First-principles data

In the lab, bulk Al2O3 (R-3c) shows a band gap of 9.0 eV. With PBE0@PBE, we obtain for the (11$\bar{2}$0) facet of rhombohedral Al$_{2}$O$_{3}$ in R$\bar{3}$, #148 (7.2 Å film) a theoretical lowest direct bandgap of 6.089 eV.
Calculations on the niobium molybdenum rhenium sulfide NbMo2ReS8 in Pmm2 with LDA+SOC yield an electronic DOS in a window of about ±0.4 eV centered on the Fermi energy of 0.398 states/eV per atom.
Calculations on a neutral B-site vacancy (site 1 of 2) in hexagonal BN in P$\bar{6}$m2, #187 (48-atom cell) with rev-vdW-DF2 yield a total magnetic moment per cell of 2.999 Bohr magnetons and a largest atomic spin magnetic moment of 0.554 Bohr magnetons.
With PBEsol, we obtain for monoclinic GaAl$_{3}$PAs$_{3}$ in Pm, #6 an average volume per atom of 22.2 Å^3/atom.
With PBE, we obtain for the (110) surface of AlTaO4 in I41md (9.2 Å film) a mean NN distance of 1.881 Å, a separation of the film's two opposite outermost atomic planes of 8.882 Å and a minimum distance between any two atoms of 1.857 Å.
Calculations on the (100) facet of tetragonal LaCuSb$_{2}$ in P4/nmm, #129 (8.8 Å film) with r2SCAN yield an electron work function of 3.79 eV.
With PET-OMat-S (machine-learned potential), we obtain for orthorhombic Ga$_{4}$AlAs$_{4}$Sb in Imm2, #44 a wavenumber of the lowest-lying optical phonon at the Brillouin zone centre (negative if imaginary) of 50.78 cm^-1.
Calculations on Bi at the Sn position in monoclinic SnSi$_{3}$ in C2/m, #12 (1 in 8) with PBE yield a lattice constant a of 15.24 Å, a cell parameter along the b axis of 3.993 Å, a cell length c of 7.092 Å, a mean distance between the dopant and its 4 nearest neighbours of 2.755 Å and a change in average atomic volume of 0.732 %.
Calculations on As at the S position in a sheet of W$_{2}$Se$_{3}$S (25% As) with LDA yield a theoretical maximum bandgap in the neighbourhood of the Fermi energy of 1.503 eV and a theoretical energy separation between the highest filled and lowest empty states of 0.000 eV.
Calculations on a sheet of PtPBr in P3m1 (2 layers) with LDA yield a theoretical band gap E$_{g}$ of 0.72 eV.
Calculations on monoclinic Sn$_{2}$SiGeS$_{8}$ in C2, #5 with PBE yield an average distance between Ge and its 4 nearest neighbours of 2.248 Å and an average distance between Sn and its 4 nearest neighbours of 2.449 Å.
With SevenNet-0 (machine-learned potential), we obtain for a freestanding sheet of Ti$_{2}$SeS$_{3}$ (remark: doubtful: the cell and its end members may not have kept one structure) an E$_{mix}$ (reference: TiS$_{2}$ and TiSe$_{2}$ sheets of the same type) of -7.567 meV per atom.